Computed values

With LDA, we obtain for Mg2PbS3 (P-3m1) a cell volume per atom of 19.6 A^3/atom. Calculations on KCuC2 (C2/m) with r2SCAN+D4 yield an ε(0) of 6.2. Experimentally, Nb (Im-3m) has a plasma energy of 7.21 eV (from infrared Drude fit, optical) and a product of resistivity and mean free path of 3.72 10⁻¹⁶ Ω m² (the material constant of Mayadas et al.). With PBEsol, we obtain for Nb (Fd-3m) a DOS near E_F (about ±0.2 eV) of 0.992 states/eV per atom, a direction-averaged Drude plasma frequency of 4.061 eV and a direction-averaged ρλ of 12.79 10⁻¹⁶ Ω m². Calculations on TaSe2 (R-3m) (+2.25% shear strain between [1-100] and [11-20]) with r2SCAN+D3(BJ) yield a DOS near E_F (about ±0.2 eV) of 0.534 states/eV per atom, an average band velocity magnitude at E_F of 5.046 10⁵ m/s, an energy relative to the unstrained structure of 2.005 meV/atom and a shear stress τ of 1.245 GPa. With MACE-MPA-0 (machine-learned potential), we obtain for Zr2FeRh (P4/mmm) a compression modulus of 141 GPa. With SevenNet-l3i5+D3(BJ) (machine-learned potential), we obtain for GaAlN2 (P3m1) (+1.2% biaxial strain in the (10-10) plane) an energy relative to the unstrained structure of 3.593 meV/atom and a half-trace of the in-plane stress tensor (compression negative) of 4.331 GPa. Calculations on Li3HF2 (Immm) with RPA@r2SCAN yield a ΔH_f of -2.25 eV per atom. Calculations on AuNiSb2 (P-3m1) with r2SCAN+rVV10 yield a ρλ figure of merit for basal-plane transport of 10.61 10⁻¹⁶ Ω m² and a ρ × λ parallel to the c axis of 15.53 10⁻¹⁶ Ω m². Calculations on Sr4MgAg (P4/mmm) (on the lattice of Ca4MgAg) with PBEsol yield a calculated electronic band gap of 0.00 eV. With HSE06, we obtain for Ti4ZnInC2 (P-6m2) (remark: without LO-TO splitting) a highest Γ-point phonon frequency of 653 cm^-1. Calculations on Mo4Cu3Pt (Fmm2) (on the lattice of Mo4Ir3Pt) with rev-vdW-DF2 yield a DOS near E_F (about ±0.2 eV) of 0.704 states/eV per atom. With HSE06, we obtain for VTe2 (P-6m2) (+2% biaxial strain in the (0001) plane, other dimensions held) a maximum spin magnetic moment on a single atom of 1.505 Bohr magnetons. Calculations on antiperovskite Co3InN with WC yield a DOS near E_F (about ±0.4 eV) of 0.771 states/eV per atom, a spin polarization near E_F of -39.31 % and a maximum spin magnetic moment on a single atom of 0.893 Bohr magnetons. With r2SCAN, we obtain for Ba3MgO4 (Pm-3m) an electron band mass of 0.30 m₀. Calculations on CsGeTeS2 (P1) (on the lattice of CsSnTeS2) with PBEsol yield a lowest optical-branch frequency at the BZ center (negative for an imaginary mode) of 24.13 cm^-1. With SCAN+rVV10, we obtain for Ba3MoO6 (C2/m) (+2% biaxial strain in the (010) plane, other dimensions held) a calculated direct gap E_g,dir of 2.653 eV. In experiments on CdSO4 (Pmn21) at ambient pressure, the volume is 12.12 Å³/atom (diffraction). With r2SCAN, we obtain for α-CdSO4 (at 8 GPa) a cell volume per atom of 11.2 A^3/atom. With DD-RSH-CAM, we obtain for Y2ScInN4 (Cmmm) (at 8 GPa) a calculated direct gap E_g,dir of 2.044 eV. With BLYP+D3(BJ), we obtain for Sr3GaPO3 (P63/mmc) a calculated direct gap E_g,dir of 0.831 eV. Calculations on hexagonal YSi2 (+3.6% uniaxial strain along [1-100], other dimensions held) with PBEsol yield a DOS near E_F (about ±0.2 eV) of 0.570 states/eV per atom, an average band velocity magnitude at E_F of 6.752 10⁵ m/s and a stress along the uniaxial loading direction (positive for tension) of 3.511 GPa. Calculations on Zr3Mo3N4 (R32) with PBEsol yield a compression modulus of 266 GPa. Calculations on Nb2CuCS2 (P3m1) with TPSS yield a calculated electronic band gap of 0.00 eV. Calculations on LiCdCl3 (Pm-3m) with WC yield a cell volume per atom of 26.6 A^3/atom. Calculations on Hf3Te2 (I4/mmm) (+1.5% biaxial strain in the (001) plane, other dimensions held) with r2SCAN+D3(BJ) (remark: doubtful) yield an energy relative to the unstrained structure of 7.723 meV/atom. With rSCAN, we obtain for Sn2SiC (P3m1) (+2% uniaxial strain along [0001], other dimensions held) (remark: doubtful) an average band velocity magnitude at E_F of 3.540 10⁵ m/s. Calculations on 4H-ZnS (P63mc) (+2.4% biaxial strain in the (0001) plane) with PET-OMat-S (machine-learned potential) yield an energy relative to the unstrained structure of 10.35 meV/atom and a half-trace of the in-plane stress tensor (compression negative) of 3.276 GPa. With HSE06, we obtain for HfZn2Ge (P4/mmm) a second-order elastic constant C13 of 68.28 GPa, a second-order elastic constant C33 of 154.0 GPa, a second-order elastic constant C44 of 62.76 GPa, a ν_VRH of 0.266, a polycrystalline longitudinal elastic wave velocity v_l of 4.408 km s⁻¹ and an aggregate shear-wave velocity V_S of 2.488 km s⁻¹. With r2SCAN, we obtain for YGa4ScN6 (P3m1) a ΔH_f of -0.92 eV per atom. With r2SCAN, we obtain for ZrGaTl2 (I4/mmm) a DOS near E_F (about ±0.2 eV) of 0.298 states/eV per atom and an average band velocity magnitude at E_F of 7.807 10⁵ m/s. Calculations on B2NP (I-42d) with LAK yield an orientationally averaged effective hole mass (harmonic average) of 0.866 m₀. With WC, we obtain for NiCo2Si3 (P4/mmm) a calculated electronic band gap of 0.00 eV. Calculations on CaIn2O4 (Fd-3m) (-1.2% biaxial strain in the (001) plane) with HSE06 yield a density ρ of 5.611 g/cm3, a mean nearest-neighbour (NN) spacing of 2.189 Å, a shortest Ca–X distance (X in the first shell) of 2.228 Å, a distance from calcium to the furthest atom in its first coordination sphere of 2.228 Å and a (001) out-of-plane strain of 1.662 %.